revPBE+D3(BJ) run on InAu (space group P4/mmm), +2% uniaxial strain along [001] (remark: without LO-TO splitting) finished: maximum zone-center phonon frequency (no LO-TO splitting) = 108 cm^-1
DFT-PBEsol run on GaSbSe2Te, sheet (remark: without LO-TO splitting) finished: maximum zone-center phonon frequency (no LO-TO splitting) = 221 cm^-1
EAM (force field) run on CoW15 (space group Pm-3m) (remark: without LO-TO splitting) finished: maximum zone-center phonon frequency (no LO-TO splitting) = 241 cm^-1
DFT-PBEsol run on ordered Sn0.5Si0.5O2 (space group I4_1md) (remark: without LO-TO splitting) finished: maximum zone-center phonon frequency (no LO-TO splitting) = 855 cm^-1
MACE-MPA-0 (machine-learned potential) run on ordered AlAs0.5Sb0.5 (space group P-4m2), +2% biaxial strain in the (001) plane, other dimensions held (remark: without LO-TO splitting) finished: maximum zone-center phonon frequency (no LO-TO splitting) = 295 cm^-1
RPBE run on HgPbSe2 (space group P3m1) (remark: without LO-TO splitting) finished: maximum zone-center phonon frequency (no LO-TO splitting) = 146 cm^-1
SevenNet-l3i5 (machine-learned potential) run on ScBi2AlO6 (space group R3) (remark: without LO-TO splitting) finished: maximum zone-center phonon frequency (no LO-TO splitting) = 578 cm^-1
PET-MAD-S 1.6+D3(BJ) (machine-learned potential) run on marcasite FeS2 (space group Pnnm), +0.8% uniaxial strain along [001] (remark: without LO-TO splitting) finished: maximum zone-center phonon frequency (no LO-TO splitting) = 457 cm^-1 [lab value: unstrained FeS2 (Pnnm): highest zone-centre phonon = 455 cm⁻¹ (Raman scattering)]
DFT-PBEsol run on AlB2-type HfB2 (space group P6/mmm), -0.8% uniaxial strain along [0001] (remark: without LO-TO splitting) finished: maximum zone-center phonon frequency (no LO-TO splitting) = 817 cm^-1
SevenNet-l3i5 (machine-learned potential) run on FeNaCs2F6 (space group Fm-3m) (remark: without LO-TO splitting) finished: maximum zone-center phonon frequency (no LO-TO splitting) = 452 cm^-1
PET-OMAD-S (machine-learned potential) run on GeBi2Se2Te2 (space group Imm2) (remark: without LO-TO splitting) finished: maximum zone-center phonon frequency (no LO-TO splitting) = 202 cm^-1
PET-OMat-S (machine-learned potential) run on Al3GaIn2N6 (space group P3m1) (remark: without LO-TO splitting) finished: maximum zone-center phonon frequency (no LO-TO splitting) = 782 cm^-1
rev-vdW-DF2 run on cooperite (PtS), +3% biaxial strain in the (100) plane (remark: without LO-TO splitting) finished: maximum zone-center phonon frequency (no LO-TO splitting) = 428 cm^-1
PET-MAD-S 1.6 (machine-learned potential) run on Ga2Nb3Zr3 (space group Pmm2) (remark: without LO-TO splitting) finished: maximum zone-center phonon frequency (no LO-TO splitting) = 214 cm^-1
PBE+D3(BJ) run on MoSeTe (space group R3m), +2.4% biaxial strain in the (0001) plane (remark: without LO-TO splitting) finished: maximum zone-center phonon frequency (no LO-TO splitting) = 311 cm^-1
SevenNet-l3i5 (machine-learned potential) run on Ti2MoHfO8 (space group Cmmm) (remark: without LO-TO splitting) finished: maximum zone-center phonon frequency (no LO-TO splitting) = 745 cm^-1
DFT-PBEsol run on CdSiO3 (space group R32), on the lattice of ZnSiO3 (remark: without LO-TO splitting) finished: maximum zone-center phonon frequency (no LO-TO splitting) = 960 cm^-1
DFT-PBEsol run on PbSn3Cd4 (space group I-42m) (remark: without LO-TO splitting) finished: maximum zone-center phonon frequency (no LO-TO splitting) = 153 cm^-1
CHGNet 0.3.0 (machine-learned potential) run on ordered LiZn0.5Cd0.5P (space group P-4m2), +2% uniaxial strain along [100], other dimensions held (remark: without LO-TO splitting) finished: maximum zone-center phonon frequency (no LO-TO splitting) = 293 cm^-1
DFT-r2SCAN run on WTi (space group Pm-3m), +1% biaxial strain in the (001) plane (remark: without LO-TO splitting) finished: maximum zone-center phonon frequency (no LO-TO splitting) = 247 cm^-1
DFT-PBEsol run on ordered InTe0.5Se0.5, sheet (remark: without LO-TO splitting) finished: maximum zone-center phonon frequency (no LO-TO splitting) = 214 cm^-1
GFN1-xTB (tight binding) run on ordered Ge0.375Si0.625 (space group Cm) (remark: without LO-TO splitting) finished: maximum zone-center phonon frequency (no LO-TO splitting) = 440 cm^-1
DFT-PBEsol run on B2 AlRu (remark: without LO-TO splitting) finished: maximum zone-center phonon frequency (no LO-TO splitting) = 323 cm^-1
MACE-MPA-0 (machine-learned potential) run on Ru2LaRbO6 (space group P4/mmm) (remark: without LO-TO splitting) finished: maximum zone-center phonon frequency (no LO-TO splitting) = 640 cm^-1
PET-MAD-S 1.6+D3(BJ) (machine-learned potential) run on SnHfTe2Se2 (space group C2) (remark: without LO-TO splitting) finished: maximum zone-center phonon frequency (no LO-TO splitting) = 236 cm^-1
MACE-MPA-0 (machine-learned potential) run on ordered MgS0.6Se0.4 (space group R3m) (remark: without LO-TO splitting) finished: maximum zone-center phonon frequency (no LO-TO splitting) = 390 cm^-1
SevenNet-0 (machine-learned potential) run on ordered Ga0.4Al0.6P0.6As0.4 (space group Cm) (remark: without LO-TO splitting) finished: maximum zone-center phonon frequency (no LO-TO splitting) = 395 cm^-1
PET-OMat-S (machine-learned potential) run on MnCoFe2 (space group P2/m) (remark: without LO-TO splitting) finished: maximum zone-center phonon frequency (no LO-TO splitting) = 306 cm^-1
PET-OMat-S (machine-learned potential) run on B1 SiC (remark: without LO-TO splitting) finished: maximum zone-center phonon frequency (no LO-TO splitting) = 419 cm^-1 [lab value: SiC (3-layer polytype, F-43m): highest zone-centre phonon = 795 cm⁻¹ (Raman)]
MACE-MPA-0 (machine-learned potential) run on VTaK2O6 (space group Amm2) (remark: without LO-TO splitting) finished: maximum zone-center phonon frequency (no LO-TO splitting) = 795 cm^-1
DFT (LDA) run on ordered AlTe0.25Se0.5S0.25, sheet, +3% biaxial strain in its plane (remark: without LO-TO splitting) finished: maximum zone-center phonon frequency (no LO-TO splitting) = 449 cm^-1
DFT-r2SCAN run on NiSi (space group Pmmn), -1.5% uniaxial strain along [001] (remark: without LO-TO splitting) finished: maximum zone-center phonon frequency (no LO-TO splitting) = 447 cm^-1 [lab value: NiSi (Pnma): highest zone-centre phonon = 398 cm⁻¹ (film, Raman scattering at room temperature)]